We ran r2SCAN+rVV10 on BaIn2Sb2 in P63/mmc and found that its D_calc is 5.74 g cm⁻³, its signed distance to the hull of all other phases (positive above) is -19 meV/atom, its cohesive energy per atom is 3.28 eV/atom and its DOS at E_F is 0.00 per eV per atom.
When HgPSe3 in C2/c is calculated with PBE, the D_calc is 5.30 g cm⁻³, the signed distance to the hull of all other phases (positive above) is -11 meV/atom and the cohesive energy per atom is 2.44 eV/atom. Experimentally, it has a density of 6.2 g/cm³ (monoclinic, calculated from X-ray cell).
When CaLaSi4 in I-4m2 is calculated with r2SCAN, the bulk modulus B_0 is 74 GPa.
When SrCaSi2N4 in P2_1 is calculated with r2SCAN, the atomic volume is 12.6 Å³/atom.
We ran derived from the RPA on formation and cohesion (on PBEsol's orbitals) on sulvanite Cu3VS4 in P-43m and found that its random-phase approximation (RPA) formation energy E_f normalized per S atom is -1.28 eV.
When ScMg5Cu3 in C222 is calculated with r2SCAN, the D_calc is 3.64 g cm⁻³, the signed distance to the hull of all other phases (positive above) is 26 meV/atom, the cohesive energy per atom is 2.79 eV/atom and the DOS at E_F is 0.46 per eV per atom.
We ran r2SCAN+D4 on WTeS in P6_3mc and found that its atomic volume is 21.5 Å³/atom.
We ran r2SCAN on Lu2MnFeO6 in P2_1/c and found that its max. atomic moment is 3.82 μ_B, its magnetisation μ_0M is 0.43 T and its min(E_non-FM) − E_FM is -107.2 meV per magnetic atom.
When CoMnO2 in P-4m2 is calculated with r2SCAN+U, the atomic volume is 12.5 Å³/atom.
We ran r2SCAN on MnVO3 in Cc and found that its max. atomic moment is 3.35 μ_B, its magnetisation μ_0M is 0.00 T and its min(E_non-FM) − E_FM is -14.2 meV per magnetic atom.
When HfCo3B2 in P6/mmm is calculated with PBE, the bulk modulus B_0 is 255 GPa.
When AuSn2 in Pa-3 is calculated with r2SCAN, the D_calc is 9.56 g cm⁻³, the cohesive energy per atom is 3.37 eV/atom and the DOS at E_F is 0.602 per eV per atom. Measurements on AuSn2 (Pbca) find a density of 10.168 g/cm³ (296.9 K, specific gravity of alloy at this composition).
We ran r2SCAN on the (0001) surface of LiNdTeS in R-3m (remark: 4f levels left out) and found that its ionization energy is 4.51 eV.
When CoAs2O6 in P-31m is calculated with r2SCAN, the formation energy is -1.31 eV/atom.
We ran r2SCAN on BAsO3 in P1 and found that its atomic volume is 23.3 Å³/atom.
When Al2VO3(OH)3 in Pnma is calculated with r2SCAN+U+rVV10, the D_calc is 3.64 g cm⁻³ and the signed distance to the hull of all other phases (positive above) is 11 meV/atom.
We ran r2SCAN on Li2Mg2W2O9 in P-3c1 and found that its calculated minimum direct energy gap is 3.58 eV.
We ran a test of r2SCAN+U's magnetic order (no splitting calculated) on LiCuCoF6 in Pc and found that its average altermagnetic splitting ⟨ΔE⟩ from HSE06 is 0.000 eV.
We ran r2SCAN on GdCo4ZnSi3 in I4mm and found that its formation energy is -0.48 eV/atom.
We ran r2SCAN+rVV10 on CdTc2Te3 in I-4m2 and found that its D_calc is 6.73 g cm⁻³, its signed distance to the hull of all other phases (positive above) is 664 meV/atom, its cohesive energy per atom is 3.35 eV/atom and its DOS at E_F is 0.82 per eV per atom.
When La2GaAlO6 in R-3 is calculated with HSE06, the calculated E_gap is 5.89 eV.
We ran PBE on BaSO4 in Cmcm and found that its atomic volume is 17.5 Å³/atom. In the lab, BaSO4 (Pnma) shows a volume of 14.46 Å³/atom (diffraction).
When MgTi4N2 in R-3m is calculated with r2SCAN, the magnetic moment is 0.00 μB/atom.
We ran PBE on PdCl2 in P4/mmm and found that its magnetic moment is 0.00 μB/atom.
We ran r2SCAN on GdMgOsB6 in P2/m and found that its D_calc is 7.88 g cm⁻³, its cohesive energy per atom is 6.07 eV/atom and its DOS at E_F is 0.17 per eV per atom.
When Cs2ZrI6 in Fm-3m is calculated with r2SCAN+rVV10, the atomic volume is 43.4 Å³/atom.
When S3Cl4O4 in P1 is calculated with the learned potential PET-MAD, at its own relaxed structure and not DFT's, the volume V after geometry optimisation with a machine-learned force field is 27.42 Å³/atom, the E_f (MLIP energies, MLIP-relaxed geometries) is -0.655 eV/atom and the MLIP energy above competing phases (MLIP-relaxed structures) is 99 meV/atom.
We ran r2SCAN on TiVCr2C4 in P-3m1 and found that its atomic volume is 8.9 Å³/atom.
When Cs2HfP2 in Ibam is calculated with r2SCAN+rVV10, the formation energy is -0.87 eV/atom.
When ordered Mg0.75Zn0.25S in Cmmm is calculated with r2SCAN+rVV10, the calculated E_gap is 1.79 eV.
We ran PBE on RbMnZrF7 in Cmcm and found that its atomic volume is 15.8 Å³/atom. Experiment gives RbMnZrF7 (P21/m) a volume of 15.07 Å³/atom (293 K, diffraction).
When KCr3S3 in P63/m is calculated with r2SCAN, the magnetic moment is 0.00 μB/atom.